First-principles data

crystal	space group	case	expt.	theory	remark	result
sodium iron arsenide	-	slab model of the (100) surface, slab thickness of about 8 Å, indexed in the ordered cell, As atoms nearest the surface replaced with Ga	-	r²SCAN	-	magnetic moment 0.83 μB per atom
LiAlH4	P-43m	-	LiAlH4 (P21/c): volume = 11.47 Å³/atom (diffraction)	PET-MAD-S 1.6 (machine-learned potential)	-	volume 10.8 Å³ per atom
GeMoSi₃W	Amm2	neutral W-site vacancy, 36 atoms/cell	-	LDA	-	density of states within about 0.4 eV of the Fermi level 0.149 states/eV per atom
Ge₃O₉Sb₂	P6₃/m	nanosheet, 1L	-	r2SCAN+rVV10	-	electron effective mass 5.75 electron masses
delafossite CuO₂Rh	R-3m	neutral Cu-on-Rh antisite, 28-site supercell, all Δμ = 0 relative to the elemental phases	-	SevenNet-0+D3(BJ) (machine-learned potential)	-	formation energy 0.01 eV
CeFeNiSi(0 0 1) surface	Cmcm	4.0 Å thin film	-	GGA-PBE	-	surface energy 1.53 J/m²
Co2NiSi6	I4/mmm	-	-	GGA-PBE	-	formation energy -0.44 eV per atom
BaFe₂P₂(1 0 0) surface	I4/mmm	7.6 Å thin film	-	revPBE	doubtful	density of states within about 0.2 eV of the Fermi level 1.222 states/eV per atom